compound, space group, system, functional, remark, result, experiment
Cs2NaNbOF5, I4mm, uniaxial strain ∥ [110]: -1%, GGA-PBEsol, -, atomic volume 16.8 Å^3/atom, -
TaMn2Ga, Fm-3m, -, r2SCAN+rVV10, -, calculated electronic band gap 0.00 eV, -
Zn5SeTe4, I-4m2, -, CAM-B3LYP, -, calculated E_g (direct) 4.414 eV; G_H 28.40 GPa; E_VRH 72.14 GPa; C11 96.18 GPa; C12 21.32 GPa; C13 39.67 GPa, -
MgLa2HfO6, R3, -, GGA-PBEsol, -, onset of the high-absorption region (α ≥ 10/μm) 4.843 eV; R at 589 nm 15.36 %; refractive index at 589 nm 2.289; extinction coefficient at 589 nm 0.000; refractive index at 193 nm 2.635; extinction coefficient at 193 nm 0.893, -
Co2B, I4/mcm, -1% uniaxial strain along [110], SOGGA11, -, atomic volume 9.0 Å^3/atom, unstrained Co2B (I4/mcm): volume = 8.85 Å³/atom (diffraction)
YFeIn5, P4/mmm, -, GGA-PBEsol, not the ground state, E_form -0.24 eV/atom, -
In5GaAlP7, R3m, (0001) plane strained biaxially by +1.2%, GGA-PBEsol, -, calculated E_g (direct) 0.552 eV, -
W2Ru7Co, P3m1, "+2.25% shear, axes [1-100] and [0001]", r²SCAN, doubtful, strain-induced change in total energy 2.904 meV/atom; stress in shear 2.981 GPa, -
CaAgTeCl, R-3m, -, HSE06+D3, -, average electron effective mass 0.26 mₑ, -
MoIrNi, P21/m, -0.5% biaxial strain in the (001) plane, HSE, -, atomic volume 13.1 Å^3/atom, -
ZrCrAl6, P4/mmm, -, optB88-vdW+SOC, -, net spin moment 0.19 μB per atom, -
HfMnAu6, C2/m, -, GGA-PBEsol, -, lattice parameter along the a axis 8.957 Å; cell parameter along the b axis 4.139 Å; c-axis length 8.301 Å; mass density 17.28 g cm⁻³; average nearest-neighbour interatomic distance 2.838 Å; β angle of the conventional unit cell 117.9 deg, -